DFT results

[HSEsol] tetragonal ordered Mg0.5Hg0.5S in I-42d: calculated smallest valence-to-conduction band separation at the same k-point = 2.23 eV, calculated Eg (with SOC) = 2.21 eV, ρ_calc = 5.09 g/cm3, E_hull (compound itself excluded from the hull) = 33 meV per atom
[hybrid DFT (HSE06)] hexagonal Sn6SiO8 in P63mc: calculated smallest valence-to-conduction band separation at the same k-point = 2.43 eV, calculated Eg (with SOC) = 2.41 eV
[hybrid DFT (HSE06)] orthorhombic lithium antimonate in Pnna: calculated smallest valence-to-conduction band separation at the same k-point = 4.28 eV
[hybrid DFT (HSE06)] rhombohedral SnTi3Y4O14 in R-3m: calculated smallest valence-to-conduction band separation at the same k-point = 4.79 eV
[hybrid DFT (HSE06)] CdGeAsP in I212121: calculated smallest valence-to-conduction band separation at the same k-point = 1.13 eV
[hybrid DFT (HSE06)] tetragonal ordered CdSn0.5Ge0.5P2 in I-4: calculated smallest valence-to-conduction band separation at the same k-point = 1.41 eV, calculated Eg (with SOC) = 1.40 eV, ρ_calc = 4.68 g/cm3, E_hull (compound itself excluded from the hull) = 4 meV per atom
[hybrid DFT (HSE06)] monoclinic indium telluride chloride in P21/c: calculated smallest valence-to-conduction band separation at the same k-point = 2.53 eV
[hybrid DFT (HSE06)] O3-sodium chromite: calculated smallest valence-to-conduction band separation at the same k-point = 4.89 eV
[hybrid DFT (HSE06)] Sn3S4 in C2/m: calculated smallest valence-to-conduction band separation at the same k-point = 0.74 eV, calculated Eg (with SOC) = 0.74 eV
[hybrid DFT (HSE06)] orthorhombic Ba3GeO4 in Pmn21: calculated smallest valence-to-conduction band separation at the same k-point = 3.50 eV, calculated Eg (with SOC) = 3.49 eV, ρ_calc = 5.55 g/cm3, E_hull (compound itself excluded from the hull) = 128 meV per atom
[hybrid DFT (HSE06)] rhombohedral bismuth(III) selenide: calculated smallest valence-to-conduction band separation at the same k-point = 0.88 eV; vs observed: band gap = 0.27 eV (tetradymite, 298 K)
[r²SCANh] alpha-gallium(III) oxide in R-3c: calculated smallest valence-to-conduction band separation at the same k-point = 4.83 eV, calculated Eg (with SOC) = 4.57 eV, ρ_calc = 6.52 g/cm3, E_hull (compound itself excluded from the hull) = 18 meV per atom; vs observed: smallest direct gap = 5.3 eV (α (corundum)), band gap = 5.1 eV (α, corundum), density = 6480 kg/m³ (α)
[hybrid DFT (HSE06)] cubic Au3Tm3Sb4 in I-43d (remark: 4f levels left out): calculated smallest valence-to-conduction band separation at the same k-point = 1.16 eV
[hybrid DFT (HSE06)] orthorhombic PtCaO3 in Cmcm: calculated smallest valence-to-conduction band separation at the same k-point = 3.22 eV, calculated Eg (with SOC) = 3.15 eV
[r²SCANh] hexagonal In2BP3O12 in P63/m: calculated smallest valence-to-conduction band separation at the same k-point = 5.89 eV, ρ_calc = 3.85 g/cm3, E_hull (compound itself excluded from the hull) = 11 meV per atom; vs observed: In2BP3O12 (hexagonal): density = 3.901 g/cm³ (calculated from X-ray cell)
[hybrid DFT (HSE06)] rhombohedral BaHfB2O6 in R-3c: calculated smallest valence-to-conduction band separation at the same k-point = 6.59 eV, calculated Eg (with SOC) = 6.59 eV
[hybrid DFT (HSE06)] orthorhombic terbium manganite (remark: 4f levels left out): calculated smallest valence-to-conduction band separation at the same k-point = 2.90 eV; vs observed: smallest direct gap = 1.7 eV (single crystal, 295 K, ellipsometry)
[hybrid DFT (HSE06)] tetragonal potassium hexafluorotantalate in P42/mcm: calculated smallest valence-to-conduction band separation at the same k-point = 8.65 eV
[hybrid DFT (HSE06)] Tl2Ag2HfTe4 in C222: calculated smallest valence-to-conduction band separation at the same k-point = 2.12 eV, ρ_calc = 7.10 g/cm3, E_hull (compound itself excluded from the hull) = 21 meV per atom
[hybrid DFT (HSE06)] monoclinic Si2TeSe2 in Cc: calculated smallest valence-to-conduction band separation at the same k-point = 2.16 eV
[hybrid DFT (HSE06)] tetragonal AlCd2AgSe4 in I-42m: calculated smallest valence-to-conduction band separation at the same k-point = 1.81 eV, calculated Eg (with SOC) = 1.74 eV, ρ_calc = 5.22 g/cm3, E_hull (compound itself excluded from the hull) = -1 meV per atom
[hybrid DFT (HSE06)] hexagonal WSn3O6 in P63: calculated smallest valence-to-conduction band separation at the same k-point = 2.82 eV
[hybrid DFT (HSE06)] tetragonal ZrHf2SiO8 in I-42m: calculated smallest valence-to-conduction band separation at the same k-point = 5.94 eV
[hybrid DFT (HSE06)] Na3TeF in Pm-3m: calculated smallest valence-to-conduction band separation at the same k-point = 3.58 eV